{"formula": "ordered Hf0.5Zr0.5O2", "sg": "Pc", "xc": "MACE-MPA-0 (machine-learned potential)", "mean atomic volume [A^3/atom]": 12}
{"formula": "corundum-type gallium sesquioxide", "case": "ε_biax = +1.6% in the (0001) plane", "xc": "MACE-MPA-0 (machine-learned potential)", "mean atomic volume [A^3/atom]": 10, "lab value": "unstrained Ga2O3 (C2/m): volume 10.44 Å³/atom (273 K, diffraction)"}